Computed values

[SCAN+rVV10] cubic AlLu (Pm-3m, #221), ε_[001] = -1.6%, uniaxial: volume = 20.5 Å3/atom
[DFT-PBEsol] tetragonal AgAsO4Zn (I-4, #82): volume = 14.5 Å3/atom
[DFT-PBEsol] rhombohedral Ni3Se2: volume = 14.5 Å3/atom; vs measured: volume = 15.22 Å³/atom (diffraction)
[DFT-r2SCAN] tetragonal AgAlO4Zn2 (I-42m, #121): volume = 12.1 Å3/atom
[r2SCAN+D3(BJ)+SOC] hexagonal In3Ru2Ti3 (P-62m, #189): volume = 17.3 Å3/atom
[mBEEF] Ta3NbPd8 (C2/m): volume = 15.2 Å3/atom
[r2SCAN+SOC] orthorhombic AgInSrZn2 (Imm2, #44): volume = 22.7 Å3/atom
[LAK] cubic GaO4V (F-43m, #216): volume = 22.9 Å3/atom
[DFT-HSE06] monoclinic Cl5Cs2FKPd (Cm, #8): volume = 29.7 Å3/atom
[r2SCAN+D3(BJ)] monoclinic Cu4LiNa3S4 (C2/m, #12): volume = 16.4 Å3/atom
[DFT-PBEsol] W4Ni3 (P6/mmm): volume = 13.3 Å3/atom
[DFT-HSE06] orthorhombic Cu3Mo (Pmmm, #47): volume = 12.9 Å3/atom
[PET-MAD-S 1.6 (machine-learned potential)] PbSn2ZnS4 (Cm), -3% biaxial strain in the (100) plane: volume = 25.0 Å3/atom
[DFT-r2SCAN] orthorhombic PtRu3Si3Zr2 (Amm2, #38): volume = 15.1 Å3/atom
[DFT-HSE06] CuSbTe (Pnma): volume = 28.8 Å3/atom
[rVV10] tetragonal Se2Zr3 (I4/mmm, #139): volume = 22.5 Å3/atom
[r2SCAN-L] tetragonal AsGa4Sb3 (I-42m, #121): volume = 27.2 Å3/atom
[DFT-r2SCAN] trigonal Cl6CsSnY (P312, #149), biaxially strained by -0.75% in the (0001) plane: volume = 37.9 Å3/atom
[DFT (LDA)] tetragonal As7In8Sb (P-4m2, #115): volume = 28.2 Å3/atom
[r2SCAN+D4] orthorhombic Hg3Te4Zn (Amm2, #38), pressurized to 2 GPa: volume = 31.9 Å3/atom
[DFT-HSE06] tetragonal GePbSn8 (P4/m, #83): volume = 26.8 Å3/atom
[DFT-PBEsol] tetragonal AuLaScSi2 (I-4m2, #119): volume = 20.1 Å3/atom
[DFT-PBEsol] monoclinic Mo3TaTi2 (Pm, #6): volume = 15.8 Å3/atom
[HSE12] rhombohedral As3Au2Ba3Pt (R32, #155): volume = 27.0 Å3/atom
[MACE-MPA-0 (machine-learned potential)] monoclinic CuHg2InTe4 (Cm, #8): volume = 34.1 Å3/atom
[rigid-ion Morse (force field)] orthorhombic BaCa2O4Sr (Cmmm, #65): volume = 16.3 Å3/atom
[r2SCAN+SOC] rhombohedral CdN2Sn (R-3m, #166): volume = 12.7 Å3/atom
[PET-OMat-S (machine-learned potential)] monoclinic NOSb (Cc, #9), biaxially strained by +0.5% in the (001) plane: volume = 21.0 Å3/atom
[DFT-r2SCAN] rhombohedral Ga6InP7 (R3m, #160), pressurized to 2 GPa: volume = 20.5 Å3/atom
[DFT-PBEsol] Ba4AsSe2Cl (P2/m): volume = 35.0 Å3/atom
[DFT-PBEsol] tetragonal CoLaP (I4_1md, #109), biaxially strained by +0.8% in the (001) plane: volume = 18.3 Å3/atom
[DFT-PBEsol] monoclinic Ga2PSb5Sn2Zn2 (C2, #5): volume = 28.7 Å3/atom